Simulation summary

## PtPdBr₈ (No. 44)
RPBE results
remark: without LO-TO splitting
highest phonon wavenumber at q = 0 (without LO–TO splitting): 221 cm^-1

## Zr₃GeO₈ (No. 38)
GGA-PBEsol results
remark: without LO-TO splitting
highest phonon wavenumber at q = 0 (without LO–TO splitting): 790 cm^-1

## WNbO4 (Cmmm), +1.5% biaxial strain in the (001) plane
GGA-PBEsol results
remark: without LO-TO splitting
highest phonon wavenumber at q = 0 (without LO–TO splitting): 655 cm^-1

## CsLiSnN2 (P-4m2)
PET-OMat-S (machine-learned potential) results
remark: without LO-TO splitting
highest phonon wavenumber at q = 0 (without LO–TO splitting): 510 cm^-1

## YAl₂GaN₄ (No. 139)
PET-OMAD-S (machine-learned potential) results
remark: without LO-TO splitting
highest phonon wavenumber at q = 0 (without LO–TO splitting): 730 cm^-1

## rock-salt LaAs
GGA-PBEsol results
remark: without LO-TO splitting
highest phonon wavenumber at q = 0 (without LO–TO splitting): 130 cm^-1

## AgInCl₄ (No. 12), (100)-plane biaxial strain: -1.5%
DFT-LDA results
remark: without LO-TO splitting
highest phonon wavenumber at q = 0 (without LO–TO splitting): 296 cm^-1

## KH₂PO₃Se (No. 8)
GGA-PBEsol results
remark: without LO-TO splitting
highest phonon wavenumber at q = 0 (without LO–TO splitting): 2296 cm^-1

## Ba₂BiSbO₆ (No. 148)
MACE-MPA-0 (machine-learned potential) results
remark: without LO-TO splitting
highest phonon wavenumber at q = 0 (without LO–TO splitting): 665 cm^-1

## Li₃Bi (No. 194)
PET-OMat-S (machine-learned potential) results
remark: without LO-TO splitting
highest phonon wavenumber at q = 0 (without LO–TO splitting): 389 cm^-1

## Ga₂TeSe (No. 164)
r²SCAN+rVV10 results
remark: without LO-TO splitting
highest phonon wavenumber at q = 0 (without LO–TO splitting): 297 cm^-1

## L12 LaSn3 (Pm-3m)
MACE-MPA-0 (machine-learned potential) results
remark: without LO-TO splitting
highest phonon wavenumber at q = 0 (without LO–TO splitting): 127 cm^-1

## CdTiPAs (No. 160)
PET-MAD-S 1.6 (machine-learned potential) results
remark: without LO-TO splitting
highest phonon wavenumber at q = 0 (without LO–TO splitting): 424 cm^-1

## MnGeO₃ (No. 161)
rigid-ion Morse (force field) results
remark: doubtful; without LO-TO splitting
highest phonon wavenumber at q = 0 (without LO–TO splitting): 939 cm^-1

## rock-salt MgS, under an applied pressure of 2.5 GPa
PET-OMAD-S (machine-learned potential) results
remark: without LO-TO splitting
highest phonon wavenumber at q = 0 (without LO–TO splitting): 277 cm^-1
measured: MgS (Fm-3m) at ambient pressure: highest zone-centre phonon = 240 cm⁻¹ (infrared spectroscopy)

## LaAlO₃ (No. 156), using the GdAlO₃ cell parameters
SevenNet-0+D3(BJ) (machine-learned potential) results
remark: without LO-TO splitting
highest phonon wavenumber at q = 0 (without LO–TO splitting): 698 cm^-1

## GeSi7 (Pm), -1.2% uniaxial strain along [001]
Tersoff (force field) results
remark: without LO-TO splitting
highest phonon wavenumber at q = 0 (without LO–TO splitting): 536 cm^-1

## TaP (No. 109), -4.5% strain along the [100] axis, no transverse cell relaxation
PET-OMAD-S (machine-learned potential) results
remark: without LO-TO splitting
highest phonon wavenumber at q = 0 (without LO–TO splitting): 424 cm^-1
measured: unstrained TaP (I41md): highest zone-centre phonon = 411 cm⁻¹ (single crystal, Raman at room temperature)

## SnGeSe₄ (No. 65)
GGA-PBE results
remark: without LO-TO splitting
highest phonon wavenumber at q = 0 (without LO–TO splitting): 196 cm^-1

## PbAl₂ZrO₆ (No. 123)
GGA-PBEsol results
remark: without LO-TO splitting
highest phonon wavenumber at q = 0 (without LO–TO splitting): 836 cm^-1

## Ti₃NbSi₈ (No. 8)
PET-MAD-S 1.6 (machine-learned potential) results
remark: without LO-TO splitting
highest phonon wavenumber at q = 0 (without LO–TO splitting): 463 cm^-1

## ZrSi₃O₈ (No. 10)
MACE-MPA-0 (machine-learned potential) results
remark: without LO-TO splitting
highest phonon wavenumber at q = 0 (without LO–TO splitting): 887 cm^-1

## SiSn (No. 186), (0001)-plane biaxial strain: +1%
optB88-vdW results
remark: without LO-TO splitting
highest phonon wavenumber at q = 0 (without LO–TO splitting): 330 cm^-1

## Ge2ZrTiO6 (P4mm)
SevenNet-0 (machine-learned potential) results
remark: without LO-TO splitting
highest phonon wavenumber at q = 0 (without LO–TO splitting): 881 cm^-1

## InAlN2 (P3m1), -1% uniaxial strain along [0001]
PET-OMat-S (machine-learned potential) results
remark: without LO-TO splitting
highest phonon wavenumber at q = 0 (without LO–TO splitting): 704 cm^-1

## W₂Mo₂S₅Se₃ (No. 156)
GFN1-xTB (tight binding) results
remark: doubtful: it relaxed to a cell whose proportions differ from the given one's by over 8%; without LO-TO splitting
highest phonon wavenumber at q = 0 (without LO–TO splitting): 440 cm^-1

## S (No. 152), (112̄0)-plane biaxial strain: +1.6%
PBE+D3(BJ) results
remark: without LO-TO splitting
highest phonon wavenumber at q = 0 (without LO–TO splitting): 461 cm^-1
measured: unstrained S (orthorhombic (rhombic), Fddd): highest zone-centre phonon = 477 cm⁻¹ (100 K, Raman-active Ag internal mode, Raman scattering)

## LaPb₃ (No. 221), using the LaSn₃ cell parameters
GGA-PBE results
remark: without LO-TO splitting
highest phonon wavenumber at q = 0 (without LO–TO splitting): 133 cm^-1

## RbLi4La (P6/mmm)
DFT-LDA results
remark: without LO-TO splitting
highest phonon wavenumber at q = 0 (without LO–TO splitting): 313 cm^-1

## AsSbSTe₂ (No. 160)
PBE+D3(BJ) results
remark: without LO-TO splitting
highest phonon wavenumber at q = 0 (without LO–TO splitting): 213 cm^-1

## SbTe₂, 2D form
GGA-PBE results
remark: without LO-TO splitting
highest phonon wavenumber at q = 0 (without LO–TO splitting): 192 cm^-1

## AgMgN (No. 194)
PET-OMat-S (machine-learned potential) results
remark: without LO-TO splitting
highest phonon wavenumber at q = 0 (without LO–TO splitting): 581 cm^-1